First-principles data

With PET-OMat-S+D3(BJ) (machine-learned potential), we obtain for K2 Se4 Tl1 V1 in I4̄2m (+2% [001] uniaxial strain, lateral dimensions fixed) (remark: without LO-TO splitting) a top zone-centre optical mode of 367 1/cm.

With r2SCAN, we obtain for Al1 Mg4 in Immm (remark: without LO-TO splitting) a top zone-centre optical mode of 257 1/cm.

With PET-MAD-S 1.6 (machine-learned potential), we obtain for Hg4 Mg1 Se2 Te3 in I4̄m2 (remark: without LO-TO splitting) a top zone-centre optical mode of 272 1/cm.

With PBEsol, we obtain for Cl6 Cs1 Pb2 Rb1 in Pmn2₁ (in the unit cell of CsRbPb₂Br₆) (remark: without LO-TO splitting) a top zone-centre optical mode of 204 1/cm.

With PET-OMAD-S (machine-learned potential), we obtain for Ca1 Pd2 Zr2 in I4/mmm (remark: without LO-TO splitting) a top zone-centre optical mode of 234 1/cm.

Calculations on Ir1 P1 Ti1 in F4̄3m (at 2 GPa) with vdW-DF-cx (remark: without LO-TO splitting) yield a top zone-centre optical mode of 298 1/cm.

With PBEsol, we obtain for Ca1 Lu2 O4 in Cmcm (remark: without LO-TO splitting) a top zone-centre optical mode of 612 1/cm.

With r2SCAN, we obtain for Au1 V2 in C2/m (-2.4% [001] uniaxial strain) (remark: without LO-TO splitting) a top zone-centre optical mode of 309 1/cm.

Calculations on Co1 Mn1 P4 in P2/m (in the unit cell of MnRuP₄) with PBEsol (remark: without LO-TO splitting) yield a top zone-centre optical mode of 415 1/cm.

Calculations on Zr2SnS2Se4 in P3m1 with rVV10 (remark: without LO-TO splitting) yield a top zone-centre optical mode of 304 1/cm.

With PBEsol, we obtain for Cd1 S2 Zn1 in R3m (sheared by +4.5% between the [0001] and [112̄0] axes) (remark: without LO-TO splitting) a top zone-centre optical mode of 334 1/cm.

With optB88-vdW, we obtain for zirconium(IV) telluride (ZrTe₂) in R3̄m (remark: without LO-TO splitting) a top zone-centre optical mode of 203 1/cm.

With HSE06, we obtain for fluorite-type PtSn₂ in Fm3̄m ((111) biaxial strain, ε_∥ = +2%, ε_⊥ = 0) (remark: without LO-TO splitting) a top zone-centre optical mode of 137 1/cm.

Calculations on BaPtInSn2 in Imm2 with PBEsol (remark: without LO-TO splitting) yield a top zone-centre optical mode of 179 1/cm.

With r2SCAN, we obtain for C4 Nb1 Ta5 in P4/m (at 1.5 GPa) (remark: without LO-TO splitting) a top zone-centre optical mode of 566 1/cm.

With vdW-DF3-opt2, we obtain for Ga4PAsSb2 in Pmm2 (+0.75% uniaxial strain along [010]) (remark: without LO-TO splitting) a top zone-centre optical mode of 312 1/cm.

Measurements on unstrained ZnSe (zinc blende, F-43m) find a highest zone-centre phonon of 205 cm⁻¹ (powder, 300 K, Raman scattering). Calculations on sphalerite zinc monoselenide (under biaxial strain of -2% in the (110) plane) with PBEsol (remark: without LO-TO splitting) yield a top zone-centre optical mode of 220 1/cm.

Calculations on Ga1 Hf1 Ni6 in P4/mmm with PBEsol (remark: without LO-TO splitting) yield a top zone-centre optical mode of 269 1/cm.

Calculations on Al4 As2 In1 Sb3 in Cm with HSE06 (remark: without LO-TO splitting) yield a top zone-centre optical mode of 347 1/cm.

With PBEsol, we obtain for Al1 Cu1 Ir1 Ti1 in F4̄3m (remark: without LO-TO splitting) a top zone-centre optical mode of 305 1/cm.

When unstrained HfO2 (monoclinic, P21/c) is measured, the highest zone-centre phonon is 774 cm⁻¹ (highest Raman-active mode, Raman spectroscopy). Calculations on hafnium dioxide (HfO₂) in P4₂/nmc (under biaxial strain of +1.2% in the (100) plane) with PBEsol (remark: without LO-TO splitting) yield a top zone-centre optical mode of 663 1/cm.

With r2SCAN, we obtain for Mg3 N4 Sn1 Sr1 in Cm (under biaxial strain of +1.5% in the (001) plane) (remark: without LO-TO splitting) a top zone-centre optical mode of 713 1/cm.

Calculations on Al4N2PAs in I-4 with r2SCAN (remark: without LO-TO splitting) yield a top zone-centre optical mode of 614 1/cm.

With r2SCAN, we obtain for Fe1 Ge3 Ni4 in P4/mmm (remark: without LO-TO splitting) a top zone-centre optical mode of 261 1/cm.